compound & symmetry & system & expt. & functional & remark & result \\
\hline
HfW2MoN4 & P-3m1 & +1.5% biaxial strain in the (10-10) plane & - & PBE & - & volume 10.8 Å³ per atom \\
ReMo$_{2}$NbS$_{8}$ & P3m1 & - & - & PBE+D3(BJ) & - & energy of formation -0.90 eV per atom \\
Sn$_{8}$AgPd & C222 & - & - & TPSS & - & density of states within about 0.2 eV of the Fermi level 0.387 states/eV per atom \\
TiHfI$_{8}$ & P2 & - & - & LDA & doubtful & mean electron mass 2.09 electron masses \\
In$_{3}$AlO$_{6}$ & R3 & - & - & SevenNet-l3i5 (machine-learned potential) & - & energy of formation -1.88 eV per atom \\
PbLi$_{3}$ & Fm-3m & - & volume 18.69 Å³/atom (diffraction) & PBEsol & - & volume 18.0 Å³ per atom \\
Pd5CoGeSi2 & Amm2 & - & - & PBE & - & density 9.266 g/cm³; mean distance to the nearest neighbour 2.409 Å; lattice constant a 3.652 Å; lattice constant b 11.27 Å; lattice constant c 6.268 Å; mean distance from the Co site to its 12 nearest neighbours 2.677 Å \\
Co4GeSi3 & P21 & +1% uniaxial strain along [001] & - & PBEsol & - & longest distance from Ge to its first shell of neighbours 2.819 Å; mean transverse strain -0.276 % \\
Ag$_{3}$Co & Pmm2 & uniaxial [100] strain of +1.5% & - & PET-OMat-S (machine-learned potential) & - & energy relative to the unstrained cell 1.216 meV/atom; uniaxial stress, positive in tension 1.547 GPa \\
ZrTi3Si3Ge & Pm & +2.4% biaxial strain in the (001) plane & - & LDA & - & density of states within about 0.2 eV of the Fermi level 0.322 states/eV per atom \\
8H-ZnS & - & under biaxial strain of -1% in the (10-10) plane & unstrained ZnS (8-layer polytype, P63mc): volume 19.71 Å³/atom (diffraction) & PBE & - & volume 19.9 Å³ per atom \\
NbScSr$_{2}$O$_{6}$ & I4/m & +3% uniaxial deformation along [100], cell otherwise fixed & - & LAK & doubtful: the result may have an error that comes from the set-up or the analysis & mean electron mass 0.83 electron masses \\